Computed values

We ran DFT (LDA) on CrS (chromium(II) sulfide) (P6_3/mmc) (remark: not the ground state; doubtful: it relaxed to a cell whose proportions differ from the given one's by over 8%) and found that its electronic density of states near the Fermi level (within about 0.2 eV) is 1.246 states/eV per atom, its avg. Fermi velocity vF is 2.708 10⁵ m/s and its maximum atom-resolved spin moment is 0.000 μ_B. Measurements on CrS (monoclinic, C2/c) find an ordered moment of 3.4 μB (for Cr, neutron diffraction).

We ran DFT (LDA) on Sn5Se5S (Cm) and found that its mean atomic volume is 26.3 Å^3/atom.

We ran r2SCAN-L on C28H14Br2N4 (P-1) (remark: doubtful: the gap is so narrow that the bands may be crossed or inverted) and found that its computed Eg^dir is 0.152 eV.

When NaCl-type tin telluride is calculated with M06-2X, the computed band gap is 2.25 eV. Experiment gives it a band gap of 0.18 eV (NaCl type, 300 K).

We ran HSE06+D3(BJ) on VTi2S2Se4 (P3m1) (at the lattice parameters of TaTi2S2Se4) and found that its magnetic moment per atom is 0.11 μB/atom.

We ran HSEsol on Pd2Bi (Cmc2_1) and found that its electronic density of states near the Fermi level (within about 0.4 eV) is 0.251 states/eV per atom.

We ran PET-OMat-S (machine-learned potential) on Cr2TaWN4 (P3) and found that its S-wave velocity of the polycrystalline material is 2.207 km/s and its θD from elastic constants is 328.9 K.

When ScPdSn (P-62m) (uniaxial [0001] strain of -2%) is calculated with PET-OMat-S (machine-learned potential), the ΔE vs. the undeformed cell is 2.145 meV/atom and the stress along the uniaxial loading direction (positive for tension) is -1.779 GPa.

We ran HSE06+BSE on NaSeO2F (P2_1/m) and found that its binding energy of the lowest zero-momentum exciton is 3.251 eV and its excitation energy of the lowest-lying bright excitonic state is 2.727 eV.

We ran GAM on BeTe (F-43m) (-2.4% uniaxial strain along [110]) and found that its me* is 0.41 mₑ.

We ran DFT (r2SCAN) on ZnNiPd6 (P4/mmm) and found that its magnetic moment per atom is 0.29 μB/atom.

We ran hybrid DFT (HSE06) on Cu3AgTiTe4 (I222) (-2.4% biaxial strain parallel to (001), zero out-of-plane strain) and found that its computed band gap is 1.45 eV.

When TaPt6Pb (Amm2) is calculated with DFT (r2SCAN), the electronic density of states near the Fermi level (within about 0.4 eV) is 0.493 states/eV per atom.

When S (sulfur) (P2_1/c) (uniaxial [001] strain of -2.4%) is calculated with rev-vdW-DF2, the mean atomic volume is 24.6 Å^3/atom. When unstrained S (Fddd) is measured, the volume is 26.15 Å³/atom (293 K, diffraction).

When TaRh5 (Cmmm) is calculated with DFT (r2SCAN), the mean atomic volume is 14.2 Å^3/atom.

We ran MS-PBEl on BaZrPd2Sb2 (P-3m1) (+1.5% (0001) biaxial strain) and found that its mean atomic volume is 25.2 Å^3/atom.

We ran DFT (r2SCAN) on TiTaNiCu2 (P4/nmm) and found that its length of lattice vector a is 3.122 Å, its c is 13.96 Å, its density ρ is 10.12 g/cm3, its average distance from each atom to its closest neighbor is 2.539 Å, its smallest first-neighbour distance of nickel is 2.489 Å and its longest Ni bond length in the first coordination shell is 2.619 Å.

When Cu5Fe (Cmmm) is calculated with DFT-PBEsol, the enthalpy of formation is 0.13 eV per atom.

When Co3Sn4 (C2/m) (FM state) is calculated with DFT-PBEsol, the magnetic moment per atom is 0.14 μB/atom.

We ran WC on Rb2Se5 (C2/m) (at the lattice parameters of K2Se5) and found that its computed band gap is 0.29 eV.

We ran DFT (r2SCAN) on CsZn4P2As (P4/mmm) and found that its compression modulus is 42 GPa.

We ran hybrid DFT (HSE06) on CuMn2InS4 (I-42m) and found that its me* is 0.29 mₑ.

We ran PET-MAD-S 1.6+D3(BJ) (machine-learned potential) on C26H10F4S4 (P2_1/c) (at p = 1 GPa) and found that its mean atomic volume is 10.6 Å^3/atom. Experiment gives C26H10F4S4 (P21/c) at ambient pressure a volume of 11.46 Å³/atom (113 K, diffraction).

When Ti2PdNi3Al2 (P3m1) is calculated with PET-OMat-S (machine-learned potential), the polycrystalline shear modulus in the Voigt-Reuss-Hill approximation is 52.01 GPa, the Young's modulus E in the Hill approximation is 139.8 GPa, the elastic stiffness coefficient c11 is 238.2 GPa, the elastic stiffness coefficient c12 is 112.4 GPa, the elastic stiffness coefficient c13 is 98.50 GPa and the elastic stiffness coefficient c33 is 245.3 GPa.

When TiS3 (titanium trisulfide) (P2_1/m) (strained +3% in shear between [010] and [001]) is calculated with DFT (LDA) (remark: doubtful: the gap is so narrow that the bands may be crossed or inverted), the computed band gap is 0.09 eV. Experiment gives unstrained TiS3 (P21/m) a band gap of 1.3 eV.

We ran optB88-vdW on Zr5Se4 (I4/m) and found that its electronic density of states near the Fermi level (within about 0.2 eV) is 0.653 states/eV per atom.

We ran HSE12 on SrNi2Sb2 (I4/mmm) and found that its electronic density of states near the Fermi level (within about 0.2 eV) is 0.300 states/eV per atom.

We ran SevenNet-l3i5 (machine-learned potential) on Ir3CuAl4 (I4/mmm) (50% unlike-species pairs, I4/mmm ordering) and found that its compression modulus is 205 GPa.

When InAlO2 (Cm) is calculated with TM, the me* is 0.61 mₑ.

When Hf8Ni4As3P (Cm) is calculated with DFT (r2SCAN), the mean atomic volume is 16.8 Å^3/atom.

When Sb4Te3 (R-3m) (uniaxial [11-20] strain of -3%) is calculated with DFT (r2SCAN), the mean atomic volume is 33.3 Å^3/atom.

When Nb3Ru2Mo4 (P-3m1) is calculated with optB86b-vdW (remark: doubtful), the electronic density of states near the Fermi level (within about 0.2 eV) is 1.029 states/eV per atom.